Computed values

HSE06 run on InGa4AlN6 (space group P3m1) finished: calculated widest DOS gap near the Fermi level EF = 2.244 eV, calculated electronic gap between occupied and empty levels = 2.244 eV
SCAN run on beta-GaN, Si-for-Ga substitution (Si_Ga), 1 in 16 finished: calculated widest DOS gap near the Fermi level EF = 2.319 eV, calculated electronic gap between occupied and empty levels = 0.000 eV [expt.: undoped GaN (zincblende, F-43m): band gap 3.3 eV (0 K, direct)]
HSE06@PBE run on orthorhombic ZnCdSiO4 (space group I2_12_12_1), neutral Si interstitial (Si_i), 28-atom cell (remark: doubtful) finished: calculated widest DOS gap near the Fermi level EF = 1.837 eV
HSEsol run on Cs2CuNbSe4 (space group Fddd), Zn substituting for Cu, 16.7% Zn finished: calculated widest DOS gap near the Fermi level EF = 1.684 eV, calculated electronic gap between occupied and empty levels = 0.675 eV, total magnetic moment per cell = 1 μB, maximum spin magnetic moment on a single atom = 0.307 μB
LDA run on monoclinic SnGe3SSe3 (space group Pm), neutral Sn vacancy (V_Sn), 32-atom cell finished: calculated widest DOS gap near the Fermi level EF = 0.868 eV, calculated electronic gap between occupied and empty levels = 0.000 eV
r²SCAN run on Ge7Si9 (space group Pm), Al substituting for Si (site 5 of 9), 1 in 18 finished: calculated widest DOS gap near the Fermi level EF = 0.532 eV, calculated electronic gap between occupied and empty levels = 0.000 eV
PBE run on θ-Al2O3 (space group C2/m), neutral O vacancy (V_O) (site 3 of 3), 30-atom cell finished: calculated widest DOS gap near the Fermi level EF = 3.410 eV, calculated electronic gap between occupied and empty levels = 3.410 eV [expt.: undoped Al2O3 (θ, C2/m): band gap 7.4 eV]
HSE06@PBE run on monoclinic GeSiN2O (space group Cm), neutral Si interstitial (Si_i), 30-atom cell finished: calculated widest DOS gap near the Fermi level EF = 2.397 eV, calculated electronic gap between occupied and empty levels = 2.397 eV
HSEsol run on GaInTe2, Ge-for-Ga substitution (Ge_Ga) in a sheet, 11.1% Ge finished: calculated widest DOS gap near the Fermi level EF = 0.753 eV, total magnetic moment per cell = 1 μB, maximum spin magnetic moment on a single atom = 0.149 μB
PW91 run on trigonal AlInScN3 (space group P3m1), neutral In-on-Al antisite defect (In_Al), 24-atom cell finished: calculated widest DOS gap near the Fermi level EF = 1.688 eV, calculated electronic gap between occupied and empty levels = 1.688 eV
PBE run on tetragonal SnSiO4 (space group I4_1/amd) finished: calculated widest DOS gap near the Fermi level EF = 1.999 eV, calculated electronic gap between occupied and empty levels = 1.999 eV
HSEsol run on β-Sn3N4 (space group P6_3/m) finished: calculated widest DOS gap near the Fermi level EF = 1.000 eV, calculated electronic gap between occupied and empty levels = 1.000 eV [expt.: Sn3N4 (γ, spinel, Fd-3m): band gap 1.55 eV]
mBJ run on rutile GeO2 (space group P42/mnm), neutral Ge vacancy, 24-atom cell (remark: doubtful) finished: calculated widest DOS gap near the Fermi level EF = 1.374 eV [expt.: undoped GeO2 (rutile, P42/mnm): optical gap 5.35 eV (direct-allowed transition)]
PBE0@PBE run on SnO2 (space group P42/nmc), neutral O vacancy, 24-atom cell finished: calculated widest DOS gap near the Fermi level EF = 2.397 eV, calculated electronic gap between occupied and empty levels = 2.397 eV [expt.: undoped SnO2 (rutile, P42/mnm): band gap 3.7 eV (0 K)]
HSE06 run on rhombohedral Fe2BiLaO6 (space group R3), Cd-for-Fe substitution (Cd_Fe) (site 1 of 2), 1 in 6 finished: calculated widest DOS gap near the Fermi level EF = 2.372 eV, calculated electronic gap between occupied and empty levels = 0.057 eV, total magnetic moment per cell = 4 μB, maximum spin magnetic moment on a single atom = 4.159 μB [expt.: undoped Fe2BiLaO6 (orthorhombic perovskite, Pnma): band gap 2.17 eV (ceramic, UV-Vis-NIR diffuse reflectance)]
PBE run on monoclinic Al5In2P6As (space group Cm), neutral In-on-Al antisite defect (In_Al) (site 1 of 5), 42-atom cell finished: calculated widest DOS gap near the Fermi level EF = 1.299 eV, calculated electronic gap between occupied and empty levels = 1.299 eV